spinel HgCr2S4 by HSE06+D3 (remark: D3 may have made this false) -> E_form -0.98 eV atom⁻¹
Lu2O3 (Ia-3) by PBE+D3 -> E_form -3.60 eV atom⁻¹ [experimental value: formation enthalpy -1880 kJ/mol]
half-Heusler HfCoSb by rev-vdW-DF2 -> E_form -0.70 eV atom⁻¹
rock-salt GdAs by DFT (r2SCAN) -> E_form -1.75 eV atom⁻¹ [experimental value: formation enthalpy -74.4 kcal/mol, or -1.61 eV/atom (NaCl structure)]
Ti2InC MAX phase by SCAN -> E_form -0.81 eV atom⁻¹
L10 FePt by revPBE -> E_form -0.25 eV atom⁻¹ [experimental value: formation enthalpy -45.9 kJ/mol, or -0.238 eV per atom (give or take 0.02)]
A15 V3Ge by revTPSS -> E_form -0.42 eV atom⁻¹ [experimental value: formation enthalpy -141.2 kJ/mol (cubic, 298 K)]
K2Si2O5 (Cc) by rev-vdW-DF2 -> E_form -2.63 eV atom⁻¹ [experimental value: formation enthalpy -2508.7 kJ/mol (monoclinic, 298 K)]
K2CuIn3Se6 (C2/c) by rVV10 -> E_form -0.73 eV atom⁻¹
Cu3Au-type ScPt3 by BEEF-vdW, with its ensemble's spread -> E_form -1.03 eV atom⁻¹ [experimental value: formation enthalpy -380 kJ/mol]
Mn2O3 (Pbca) by rev-vdW-DF2 -> E_form -1.78 eV atom⁻¹ [experimental value: formation enthalpy -958 kJ/mol (orthorhombic)]
LiBH4 (#62) by LAK -> E_form -0.41 eV atom⁻¹ [experimental value: formation enthalpy -186.6 kJ/mol (298 K)]
δ-AlO(OH) (#31) by BLYP -> E_form -2.33 eV atom⁻¹ [experimental value: AlO(OH) (boehmite, Cmcm): formation enthalpy -990.4 kJ/mol (298.15 K)]
strontiofluorite (SrF2) by OFR2 -> E_form -3.92 eV atom⁻¹ [experimental value: formation enthalpy -289 kcal/mol (298 K)]
CTGS (Ca3Ga3TaSi2O14) by BEEF-vdW -> E_form -2.68 eV atom⁻¹
3R-CuInO2 by r²SCANh -> E_form -1.35 eV atom⁻¹
Cs3As (#185) by hybrid DFT (HSE06) -> E_form -0.30 eV atom⁻¹
Bi12GeO20 (#197) by vdW-DF2 -> E_form -1.44 eV atom⁻¹
beta-BeI2 by optB88-vdW -> E_form -0.60 eV atom⁻¹ [experimental value: BeI2 (phase not stated): formation enthalpy -188.7 kJ/mol, or -0.6519 eV/atom (298 K)]
Ga2Sn2S5 (#33) by r²SCANh -> E_form -0.70 eV atom⁻¹
ErCl3 (#12) by MS2 -> E_form -2.41 eV atom⁻¹ [experimental value: formation enthalpy -998.7 kJ/mol (298 K)]
FeB-type MnB (Pnma) by revPBE -> E_form -0.49 eV atom⁻¹ [experimental value: formation enthalpy -75.3 kJ/mol (298 K)]
RbY(TeO3)2 (#62) by r²SCAN+rVV10 -> E_form -2.08 eV atom⁻¹
KAg2SbS3 (#2) by HSE06, corrected for spin-orbit coupling -> E_form -0.53 eV atom⁻¹
B33 HfPt by r²SCAN+rVV10, corrected for spin-orbit coupling -> E_form -1.21 eV atom⁻¹ [experimental value: formation enthalpy -226 kJ/mol (experimental value quoted from Gachon et al.)]
SrB6 (Pm-3m) by DFT (LDA) -> E_form -0.46 eV atom⁻¹ [experimental value: formation enthalpy -0.312 eV/atom (298 K)]
Na2In2GeSe6 (#9) by DFT (r2SCAN) -> E_form -0.85 eV atom⁻¹
BaMn2Sb2 (#139) by rev-vdW-DF2 -> E_form -0.41 eV atom⁻¹
NaInSe2 (#166) by PBE0 -> E_form -0.94 eV atom⁻¹
Ni3Sn-type LaAl3 by B3LYP -> E_form -0.58 eV atom⁻¹ [experimental value: formation enthalpy -176 kJ/mol (powder, direct calorimetry)]
K3NaSn3Se8 (P4/nbm) by r²SCAN+D3 -> E_form -0.94 eV atom⁻¹
β-SeCl4 by PET-MAD (a learned potential that was trained on r²SCAN), at its own relaxed structure and not DFT's -> E_form -0.45 eV atom⁻¹ [experimental value: formation enthalpy -188.3 kJ/mol (298 K)]